Computed values

We ran DFT (PBEsol) on a (100)-oriented film of GaZn2CaSi (slab thickness of about 8 Å, indexed in the ordered cell, Ca atoms nearest the surface replaced with La) and found that its computed band gap is 0.00 eV.

When orthorhombic SnMn3C [Cmcm] is calculated with hybrid DFT (HSE06) (remark: doubtful: it relaxed to a cell whose proportions differ from the given one's by over 8%), the computed band gap is 0.00 eV. Experiment gives SnMn3C (Pm-3m) a band gap of 0 eV (a metal, no gap).

When the (110) facet of tetragonal VZr3HfN5 [I4mm] (9.0 Å thick film) is calculated with HSE12s (remark: not the ground state), the computed band gap is 0.00 eV.

We ran hybrid DFT (HSE06) on the (10-10) surface of Sc6AgTe2 [P-62m] (6.7 Å film) and found that its computed band gap is 0.00 eV.

We ran HISS on the (10-10) facet of hexagonal Co3Sc2Si [P63/mmc] (4.3 Å thick film) and found that its computed band gap is 0.00 eV.

We ran hybrid DFT (HSE06) on the (100) facet of orthorhombic red copper oxide [Cmcm] (7.4 Å thick film) and found that its computed band gap is 2.36 eV. Measurements on bulk Cu2O (phase not stated) find a band gap of 2.17 eV (yellow exciton series limit).

When monoclinic Sb2TeSeBr2 [Pm] is calculated with optB86b-vdW, the computed band gap is 0.73 eV.

We ran HSE12s on the (100) facet of tetragonal Cr8V [I4/mmm] (8.5 Å thick film) and found that its computed band gap is 0.00 eV.

We ran r²SCAN0 on tetragonal Zr4CaSr3O12 [P-42m] and found that its computed band gap is 6.42 eV.

We ran hybrid DFT (HSE06) on orthorhombic gadolinium(III) fluoride [Pnma] and found that its computed band gap is 9.77 eV. In experiments on GdF3 (Pnma), the band gap is 11.0 eV (film).

When orthorhombic Ga2NiSc [Cmcm] is calculated with HISS, the computed band gap is 0.00 eV.

When tetragonal IrCaP [I41md] is calculated with DFT (PBEsol), the computed band gap is 0.00 eV.